Formula; Space group; System; experimental value; Theory; Remark; Result
Sc₅Al₂P₇; C2/m, monoclinic; (010)-plane biaxial strain: -1%; -; DFT (PBEsol); -; V/N 17 A^3/atom
Li₂VOF₃; P4₁, tetragonal; -; -; PBE+U; -; V/N 11 A^3/atom
Al₃V₃N₈; Pm, monoclinic; (100)-plane biaxial strain: +0.5%; -; DFT (PBEsol); -; V/N 12 A^3/atom
ordered Mg₀.₂Cd₀.₈O; P6₃mc, hexagonal; -; -; DFT (PBEsol); -; calculated band gap 0.0 eV
SnSSe; P2/m, monoclinic; +3% uniaxial strain parallel to [001]; SnSSe (alloy, P-3m1): band gap = 1.59 eV (nanostructure, diffuse reflectance); B3PW91; -; calculated band gap 1.6 eV
WS₂; -; two-dimensional crystal, -1% in-plane biaxial strain; -; revPBE; -; CBM depth below vacuum 3.7 eV
PtPdNi₂Si₄; Pm, monoclinic; -; -; PW91; -; average DOS within approximately ±0.2 eV of the Fermi level 0.274 states/eV per atom
Al2PAs; P3m1; +1.2% biaxial strain in the (0001) plane; -; PBEsol+D3(BJ); -; calculated band gap 1.5 eV
Zn₂PI; P3m1, trigonal; -; -; DFT-LDA; without LO-TO splitting; highest-frequency Γ mode without LO–TO splitting 365 cm^-1
CoNiSi₄; P4/mmm, tetragonal; (001)-plane biaxial strain: +1%; -; DFT (PBE); -; average DOS within approximately ±0.2 eV of the Fermi level 0.181 states/eV per atom
Mn₉PtNi₂; P4/mmm, tetragonal; -; -; PET-OMat-S (machine-learned potential); not the ground state; lowest zone-center optical phonon frequency (negative if imaginary) 95.14 cm^-1
V4AlC3 MAX phase; P63/mmc; +4.5% biaxial strain in the (0001) plane; -; LAK; -; calculated band gap 0.0 eV